First-principles data

Cd2Zn3Te5 (space group R3m) by Stillinger-Weber (force field) (remark: without LO-TO splitting) → top zone-centre optical mode 271 cm^-1
BaZnBO3F (space group P-6), +3% biaxial strain in the (11-20) plane by r2SCAN (remark: without LO-TO splitting) → top zone-centre optical mode 1239 cm^-1
AgAlTe2 (space group P-4m2) by SG4 (remark: without LO-TO splitting) → top zone-centre optical mode 340 cm^-1
tetragonal lanthanum niobate, -3% [001] uniaxial strain by PBEsol (remark: without LO-TO splitting) → top zone-centre optical mode 788 cm^-1; vs experiment: unstrained LaNbO4 (monoclinic fergusonite, C2/c): highest zone-centre phonon 803.4 cm⁻¹ (powder, 300 K, Raman spectroscopy)
W3MoS2Se6 (space group P3m1), +1.5% biaxial strain in the (0001) plane, other dimensions held by PET-OMat-S+D3(BJ) (machine-learned potential) (remark: without LO-TO splitting) → top zone-centre optical mode 410 cm^-1
In2ScYN4 (space group No. 123) by r2SCAN (remark: without LO-TO splitting) → top zone-centre optical mode 512 cm^-1
Sb2Se2Te (space group No. 166) by r²SCAN+rVV10 (remark: without LO-TO splitting) → top zone-centre optical mode 195 cm^-1
HfZr2TiO8 (space group Pm), +3% biaxial strain in the (001) plane by PBEsol (remark: without LO-TO splitting) → top zone-centre optical mode 942 cm^-1